DFT results

HSE predicts that Rb3GeS3 (C2/m) has a computed band gap of 3.35 eV. r²SCAN predicts that intermetallic Li₁₅Cu₈Al₆ (R3̄m) has a V/N of 13.6 A^3/atom. r²SCAN gives intermetallic CsIr₂Bi₂ (I4/mmm) (wavelength: 633, thickness: 10) an a* value of -4, a b* color value (+ yellow, − blue) of 6, a CIELAB chroma of 7, a solar absorptance of a flat surface of 62 %, a visible light transmission (VLT) at 10 nm film thickness of 34 % and an energy width of the hyperbolic regime of 0.00 eV. r2SCAN's bands with HSE06's correction to the gap (with spin-orbit coupling) predicts that Na2AgBi (Cmcm) (temperature: 600, doping: 19) has a computed Eg with SOC (negative values indicate band overlap) of 0.64 eV. r²SCAN gives KIO₃ (R3) (remark: without LO-TO splitting) a top zone-centre optical mode of 797 cm-1. GGA-PBEsol gives YSbTe (P4/nmm) an e-ph-limited resistivity at 300 K, minimised over current direction of 17.77 micro-ohm cm, an electrical resistivity anisotropy ratio (max/min) of 11.97 and a square-wire resistivity ρ (w = 8 nm, T = 300 K) of 53.1 micro-ohm cm. r2SCAN+rVV10 predicts that cesium mercury bromide (Cs₂HgBr₄) (Pnma) has a V/N of 39.2 A^3/atom. In experiments on it, the volume is 40.19 Å³/atom (diffraction). r2SCAN+rVV10 predicts that Li2HgS2 (P-4m2) has a net spin moment of 0.00 Bohr magnetons per atom. r2SCAN, averaged at 300 K gives sodium rhenium oxide (NaReO₄) (I4₁/a) an average hole effective mass of 4.48 m₀. r2SCAN+rVV10 gives stibnite (Sb₂S₃) (remark: without LO-TO splitting) a top zone-centre optical mode of 343 cm-1. r²SCAN predicts that tetragonal GeP has a net spin moment of 0.00 Bohr magnetons per atom. HSE06, on the structure from r2SCAN, of the electrons alone, at long wavelengths gives ScOCl (Pmmn) a birefringence Δn calculated with HSE06 of 0.174 and a HSE06 refractive index of 1.776. r2SCAN+rVV10 predicts that cubic antiperovskite Mg₃SbN has a conduction-band effective mass of 0.24 m₀. r²SCAN predicts that intermetallic AgTl₂ (I4/mcm) has a computed band gap of 0.00 eV. r²SCAN predicts that V₂O₃(SO₄)₂ (P2₁/c) has a static k value of 10.0. an independent-particle absorption spectrum (r2SCAN+rVV10, shifted to HSE06's gap) predicts that AsTeI (R3m) has a theoretical maximum solar cell efficiency for a film 100 nm thick of 25.3 %, an optical birefringence at 589 nm of 0.958, a refractive index at a wavelength of 589 nm of 4.80 and a computed absorption onset relative to the band gap of 0.17 eV.